DFT results

Q: What does r²SCAN give for MgScBi (space group P4/nmm)?
A: The density of states within about 0.2 eV of the Fermi level is 0.733 states/eV per atom.

Q: What does HSE06+D3(BJ) give for C22H19NOSe (space group P1) (at 2 gigapascals) (remark: doubtful: the cell isn't fully relaxed)?
A: The volume is 8.9 Å³/atom.
In experiments on C22H19NOSe (P1) at ambient pressure, the volume is 10.32 Å³/atom (100 K, diffraction).

Q: What does TM give for CoNiAg2 (space group P-6m2) (remark: doubtful: it includes the strain energy of another functional's geometry)?
A: The formation energy is 0.37 eV/atom.

Task: estimate the rev-vdW-DF2 result for FeC4O4 (space group Ibam) (on the lattice of RuC4O4).
Answer: hole mass (harmonic mean over directions) 2.617 m_e

Q: What does r²SCAN give for Be2Cd3Se3Te2 (space group R3m)?
A: The density is 5.341 g/cm³, the mean distance to the nearest neighbour is 2.458 Å, the lattice constant a is 4.182 Å, the lattice constant c is 52.18 Å and the mean distance from the Be site to its 4 nearest neighbours is 2.434 Å.

Q: What does GW (G₀W₀@HSE06) give for BaLiBi (space group P63/mmc) (strained +5.4% in shear between [0001] and [1-100])?
A: The calculated band gap is 1.29 eV.

Task: estimate the HSE06 result for Zn2HgTe3 (space group P1) (+2.4% uniaxial strain along [001], other dimensions held).
Answer: calculated band gap 0.52 eV

Task: estimate the N12-SX result for MgCeNi2P2 (space group P-3m1).
Answer: calculated band gap 0.00 eV

Task: estimate the PBEsol result for HfTiPd2Ni2Al2 (space group Pmn21) ((001)-plane biaxial strain: -1%).
Answer: density of states within about 0.4 eV of the Fermi level 0.673 states/eV per atom, energy relative to the unstrained cell 1.178 meV/atom and mean in-plane stress, positive in tension -1.036 GPa

Q: What does BEEF-vdW give for BeHgCuS3 (space group Imm2)?
A: The density of states within about 0.2 eV of the Fermi level is 0.393 states/eV per atom.

Q: What does GLLB-SC give for Hf3ZrO8 (space group P-4m2) ((001)-plane biaxial strain: -2%)?
A: The mean electron effective mass is 1.16 m_e.

Task: estimate the r2SCAN+SOC result for Fe2O (space group P-3m1).
Answer: net magnetic moment 2.27 μB/atom

Q: What does r²SCAN give for PtSn4-type IrSn4?
A: The longest distance from Ir to its first shell of neighbours is 2.765 Å.

Task: estimate the r²SCAN result for Rh5PtNi4 (space group P3m1) (-1.2% uniaxial strain along [0001]).
Answer: density of states within about 0.2 eV of the Fermi level 1.274 states/eV per atom, spin polarisation near the Fermi level -16.63 % and largest spin moment on one atom 0.966 μB

Task: estimate the M11 result for Cs2AuBi (space group Cmcm) (+1.5% biaxial strain in the (100) plane).
Answer: calculated smallest direct gap 4.956 eV

Task: estimate the GW (G₀W₀@r2SCAN) result for Cu4Zr2Te5S (space group Cm).
Answer: calculated band gap 0.65 eV